First-principles data

- monoclinic Ga$_{8}$N$_{7}$P in Cm: r2SCAN calculated maximum gap around the Fermi energy 1.154 eV, calculated E$_{LUMO}$ − E$_{HOMO}$ 1.154 eV
- AsP, Ge-on-As substitution (Ge$_{\mathrm{As}}$) in a sheet, 1 in every 24 substituted: r2SCAN+D3(BJ) calculated maximum gap around the Fermi energy 1.427 eV, calculated E$_{LUMO}$ − E$_{HOMO}$ 0.000 eV
- orthorhombic La$_{3}$SbO$_{7}$ in Cmcm, neutral H in an interstitial position (H$_{\mathrm{i}}$), periodic cell with 44 atoms: r2SCAN (remark: doubtful: the cell isn't fully relaxed) calculated maximum gap around the Fermi energy 2.357 eV, calculated E$_{LUMO}$ − E$_{HOMO}$ 0.522 eV
- scheelite-type VYO$_{4}$: HSE06 calculated maximum gap around the Fermi energy 4.396 eV, calculated E$_{LUMO}$ − E$_{HOMO}$ 4.396 eV; vs measured: VYO4 (I41/amd): optical gap 4.0 eV (absorption edge, approximate)
- chalcopyrite InAgS$_{2}$, Tl-on-In substitution (Tl$_{\mathrm{In}}$), 1 in every 8 substituted: HSE06 calculated maximum gap around the Fermi energy 1.270 eV, calculated E$_{LUMO}$ − E$_{HOMO}$ 1.270 eV; vs measured: undoped InAgS2 (I-42d): band gap 1.87 eV (300 K)
- orthorhombic Cu$_{2}$RbI$_{3}$ in Pnma, Tl-on-Rb substitution (Tl$_{\mathrm{Rb}}$), 1 in every 8 substituted: DD-RSH-CAM+SOC calculated maximum gap around the Fermi energy 4.310 eV, calculated E$_{LUMO}$ − E$_{HOMO}$ 4.310 eV
- orthorhombic MnRb$_{2}$Se$_{2}$ in Ibam, Na-on-Rb substitution (Na$_{\mathrm{Rb}}$), 1 in every 12 substituted: PBEsol (remark: not the ground state) calculated maximum gap around the Fermi energy 0.883 eV, calculated E$_{LUMO}$ − E$_{HOMO}$ 0.883 eV
- monoclinic K$_{4}$H$_{2}$ClBr in P2/m, neutral H-site vacancy (V$_{\mathrm{H}}$) (site 2 of 2), periodic cell with 32 atoms: HSE12 calculated maximum gap around the Fermi energy 2.817 eV, calculated E$_{LUMO}$ − E$_{HOMO}$ 1.315 eV, net magnetic moment of the simulation cell (spin only) 1 μB, largest atomic spin magnetic moment 0.023 μB
- Cd4ZnS4Se in Imm2: HSE06 calculated maximum gap around the Fermi energy 1.979 eV, calculated E$_{LUMO}$ − E$_{HOMO}$ 1.979 eV
- monoclinic HgSbTeI in Cm, Al-on-Hg substitution (Al$_{\mathrm{Hg}}$), 1 in every 6 substituted: HSE06 calculated maximum gap around the Fermi energy 0.368 eV, calculated E$_{LUMO}$ − E$_{HOMO}$ 0.000 eV
- rhombohedral WYN$_{3}$ in R3c, Se-on-N substitution (Se$_{\mathrm{N}}$), 1 in every 24 substituted: LDA calculated maximum gap around the Fermi energy 1.308 eV, calculated E$_{LUMO}$ − E$_{HOMO}$ 0.000 eV
- rhombohedral SnSrNa$_{2}$I$_{6}$ in R3, Cl-on-I substitution (Cl$_{\mathrm{I}}$) (site 1 of 2), 1 in every 18 substituted: HISS calculated maximum gap around the Fermi energy 3.946 eV, calculated E$_{LUMO}$ − E$_{HOMO}$ 3.946 eV
- ZnSn$_{4}$MgO$_{6}$, neutral Zn-on-Sn antisite defect (Zn$_{\mathrm{Sn}}$) (site 2 of 4) in a sheet, periodic cell with 36 atoms: vdW-DF2 calculated maximum gap around the Fermi energy 2.154 eV, calculated E$_{LUMO}$ − E$_{HOMO}$ 2.154 eV
- monoclinic MoWS$_{2}$Te$_{2}$ in Pm, neutral S-on-Te antisite defect (S$_{\mathrm{Te}}$) (site 4 of 4), periodic cell with 24 atoms: rVV10 calculated maximum gap around the Fermi energy 0.497 eV, calculated E$_{LUMO}$ − E$_{HOMO}$ 0.497 eV
- tetragonal CdAg$_{2}$GeS$_{4}$ in I$\bar{4}$2m: HSE06 calculated maximum gap around the Fermi energy 1.651 eV, calculated E$_{LUMO}$ − E$_{HOMO}$ 1.651 eV; vs measured: CdAg2GeS4 (Pna21): band gap 2.32 eV (UV/vis/NIR diffuse reflectance)
- monoclinic TlKTeSe$_{4}$ in Cm, neutral K-site vacancy (V$_{\mathrm{K}}$), periodic cell with 28 atoms: optB88-vdW calculated maximum gap around the Fermi energy 0.648 eV, calculated E$_{LUMO}$ − E$_{HOMO}$ 0.000 eV